[r²SCAN] orthorhombic Ga1 In5 N4 Sb2 (space group Pmm2, No. 25): density of states within about 0.4 eV of the Fermi level = 0.156 states/eV per atom
[LDA] rhombohedral Co6 W7 (space group R-3m, No. 166): density of states within about 0.4 eV of the Fermi level = 0.913 states/eV per atom
[HSE] orthorhombic Ge1 Hf1 Pt1 (space group Pnma, No. 62), using the WPtGe cell parameters: density of states within about 0.4 eV of the Fermi level = 0.166 states/eV per atom
[HSE] monoclinic Ge6 S5 (space group C2/m, No. 12): density of states within about 0.4 eV of the Fermi level = 0.240 states/eV per atom
[SOGGA] orthorhombic Ag1 Ca2 Cu3 Ni6 (space group Imm2, No. 44), uniaxial [001] strain of +1.5%, laterally clamped: density of states within about 0.4 eV of the Fermi level = 1.026 states/eV per atom, energy relative to the unstrained cell = 1.831 meV/atom, uniaxial stress, positive in tension = 2.853 GPa
[SCAN] Sn4Si7C (space group Pm), +2% biaxial strain in the (010) plane: density of states within about 0.4 eV of the Fermi level = 0.129 states/eV per atom
[GGA-PBEsol] tetragonal Ca1 Mn2 P2 (space group I4/mmm, No. 139), ferromagnetically ordered: density of states within about 0.4 eV of the Fermi level = 0.758 states/eV per atom, spin polarisation near the Fermi level = -31.05 %, largest spin moment on one atom = 1.063 μB [experiment: Ca1 Mn2 P2 (P-3m1): ordered moment 4.2 μB (single crystal, for Mn, 6 K, single-crystal neutron diffraction)]
[GGA-PBEsol] cubic Al1 Cu1 Mn1 Pt1 (space group F-43m, No. 216), parallel (FM) spin order: density of states within about 0.4 eV of the Fermi level = 0.460 states/eV per atom, spin polarisation near the Fermi level = -16.80 %, largest spin moment on one atom = 3.476 μB
[GGA-PBEsol] monoclinic Al8 Ir1 Rh5 (space group P2/m, No. 10), (001) plane strained biaxially by +1.5%: density of states within about 0.4 eV of the Fermi level = 0.433 states/eV per atom, energy relative to the unstrained cell = 5.801 meV/atom, mean in-plane stress, positive in tension = 4.148 GPa
[GGA-PBEsol] orthorhombic Co6 Ge5 Ta1 (space group Cmmm, No. 65): density of states within about 0.4 eV of the Fermi level = 0.857 states/eV per atom, spin polarisation near the Fermi level = -14.92 %, largest spin moment on one atom = 0.455 μB
[MS0] tetragonal Ir4 Mg2 Si4 Sr1 (space group I-42m, No. 121): density of states within about 0.4 eV of the Fermi level = 0.386 states/eV per atom
[GGA-PBEsol] tetragonal Co1 Hf1 Sc1 Zn1 (space group P4mm, No. 99), magnetic moments reversed on every other (001) plane: density of states within about 0.4 eV of the Fermi level = 0.771 states/eV per atom, energy relative to the ferromagnetic start = 1.71 meV per Co atom
[SCAN+rVV10] Cr5B3 (space group I4/mcm), -1.5% biaxial strain in the (001) plane: density of states within about 0.4 eV of the Fermi level = 0.726 states/eV per atom, energy relative to the unstrained cell = 8.576 meV/atom, mean in-plane stress, positive in tension = -10.07 GPa
[r²SCAN] orthorhombic Au4 Bi1 Sb1 Sn2 (space group Cccm, No. 66): density of states within about 0.4 eV of the Fermi level = 0.438 states/eV per atom
[r²SCAN] monoclinic Ca8 Ni3 Pt1 (space group Pm, No. 6), uniaxial [001] strain of -2.4%, laterally clamped: density of states within about 0.4 eV of the Fermi level = 0.693 states/eV per atom, energy relative to the unstrained cell = 2.744 meV/atom, uniaxial stress, positive in tension = -1.187 GPa
[GGA-PBEsol] tetragonal Ag1 Cu1 In4 Ni6 (space group I4/mmm, No. 139): density of states within about 0.4 eV of the Fermi level = 0.554 states/eV per atom